Computed values

When PtFe (CuAuI type, P4/mmm) is measured, the ordered moment is 2.8 μB (for Fe, 300 K, atomically ordered). Calculations on PtFe in I41/amd with PBE yield a N(E) within ~0.2 eV of EF of 0.855 states/eV per atom, a mean magnitude of the group velocity on the Fermi surface of 3.135 10⁵ m/s, a spin polarization near EF of -55.60 % and a largest on-site spin moment of 2.836 μ_B.
Calculations on rock-salt hafnium monocarbide (-1% biaxial strain in the (001) plane) with r2SCAN yield a N(E) within ~0.2 eV of EF of 0.120 states/eV per atom.
With BLYP, we obtain for orthorhombic Ta2NbSi6 in #21 (+1% biaxial strain in the (001) plane) a N(E) within ~0.2 eV of EF of 0.329 states/eV per atom.
Calculations on tetragonal ordered Si0.5Ge0.5 in #119 with r2SCAN+SOC yield a N(E) within ~0.2 eV of EF of 0.335 states/eV per atom.
With PBE, we obtain for tetragonal Fe3CoMnNi in #99 (remark: doubtful) a N(E) within ~0.2 eV of EF of 1.058 states/eV per atom, a spin polarization near EF of -8.94 % and a largest on-site spin moment of 2.434 μ_B.
Calculations on a 2D sheet of WReS4 (-2% uniaxial strain in its plane, at right angles to a shortest lattice vector) with r2SCAN yield a N(E) within ~0.2 eV of EF of 0.472 states/eV per atom.
With PW91, we obtain for hexagonal molybdenum phosphide a N(E) within ~0.2 eV of EF of 0.385 states/eV per atom and a mean magnitude of the group velocity on the Fermi surface of 6.271 10⁵ m/s.
With PBE, we obtain for Ni5CoSi2Ge in Amm2 a N(E) within ~0.2 eV of EF of 0.526 states/eV per atom.
When Ir (Fm-3m) is measured, the shear modulus is 220 GPa (298 K), the Young's modulus is 517 GPa (polycrystal, annealed), the C11 is 580 GPa (single crystal, 300 K) and the C12 is 242 GPa (single crystal, 300 K). With PBE, we obtain for fcc Ir in Fm-3m a N(E) within ~0.2 eV of EF of 0.949 states/eV per atom, a mean magnitude of the group velocity on the Fermi surface of 7.722 10⁵ m/s, a shear modulus (VRH average) of 222.2 GPa, a Young's modulus (Voigt–Reuss–Hill average) of 550.2 GPa, an elastic modulus C11 of 585.6 GPa and an elastic modulus C12 of 232.7 GPa.
With PBEsol, we obtain for monoclinic AgCuAl2 in #8 (+1.6% uniaxial strain along [001], other dimensions held) a N(E) within ~0.2 eV of EF of 0.336 states/eV per atom and a mean magnitude of the group velocity on the Fermi surface of 9.719 10⁵ m/s.
With LDA, we obtain for tetragonal SrFeCO2 in #123 a N(E) within ~0.2 eV of EF of 0.407 states/eV per atom, a spin polarization near EF of -8.82 % and a largest on-site spin moment of 1.815 μ_B.
With PBE, we obtain for tetragonal Li2BC2 in #139 (on the lattice of Ga2BC2) a N(E) within ~0.2 eV of EF of 0.495 states/eV per atom.
Calculations on orthorhombic PtAlPb in #74 with SCAN yield a N(E) within ~0.2 eV of EF of 0.242 states/eV per atom.
Calculations on tetragonal FeCu3 in #123 with WC yield a N(E) within ~0.2 eV of EF of 0.628 states/eV per atom, a mean magnitude of the group velocity on the Fermi surface of 4.330 10⁵ m/s, a spin polarization near EF of -46.96 % and a largest on-site spin moment of 2.540 μ_B.
Calculations on rock-salt palladium monocarbide with PBE yield a N(E) within ~0.2 eV of EF of 0.579 states/eV per atom and a mean magnitude of the group velocity on the Fermi surface of 5.855 10⁵ m/s.
With revTPSS, we obtain for Ir2CoAl in P3m1 a N(E) within ~0.2 eV of EF of 1.077 states/eV per atom, a mean magnitude of the group velocity on the Fermi surface of 2.744 10⁵ m/s, a spin polarization near EF of -12.30 % and a largest on-site spin moment of 1.209 μ_B.
Experiment gives unstrained La2Co3 (Cmce) an ordered moment of 0.35 μB (powder, for Co, neutron diffraction). Calculations on orthorhombic La2Co3 in #64 (+2.4% uniaxial strain along [001], other dimensions held) with r2SCAN+rVV10 yield a N(E) within ~0.2 eV of EF of 0.896 states/eV per atom, a spin polarization near EF of -27.65 % and a largest on-site spin moment of 1.351 μ_B.
With PBEsol, we obtain for hexagonal Fe3GeS4O in #187 a N(E) within ~0.2 eV of EF of 1.110 states/eV per atom, a spin polarization near EF of -48.10 % and a largest on-site spin moment of 3.124 μ_B.
Calculations on rhombohedral Zr3Mo3GaSn in #146 (+2.25% uniaxial strain along [1-100]) with r2SCAN yield a N(E) within ~0.2 eV of EF of 0.964 states/eV per atom.
Calculations on monoclinic Na2Au2PbGe in #8 (+3% biaxial strain in the (001) plane) with PBE yield a N(E) within ~0.2 eV of EF of 0.283 states/eV per atom, a strain energy of 7.259 meV per atom and a half-trace of the in-plane stress tensor (compression negative) of 1.535 GPa.
With LDA, we obtain for trigonal In2GaP2Bi in #156 (-1.5% biaxial strain in the (0001) plane) a N(E) within ~0.2 eV of EF of 0.035 states/eV per atom, a strain energy of 5.072 meV per atom and a half-trace of the in-plane stress tensor (compression negative) of -2.071 GPa.
With WC, we obtain for cubic V6SnSb in #200 a N(E) within ~0.2 eV of EF of 0.970 states/eV per atom.
Calculations on ZrWMo in Imma with vdW-DF-C09 yield a N(E) within ~0.2 eV of EF of 0.507 states/eV per atom.
Calculations on D022 tantalum trialuminide with LDA yield a N(E) within ~0.2 eV of EF of 0.165 states/eV per atom, a mean magnitude of the group velocity on the Fermi surface of 3.428 10⁵ m/s, a shear modulus (VRH average) of 116.5 GPa, a Young's modulus (Voigt–Reuss–Hill average) of 275.9 GPa, an elastic modulus C11 of 275.9 GPa and an elastic modulus C12 of 107.1 GPa.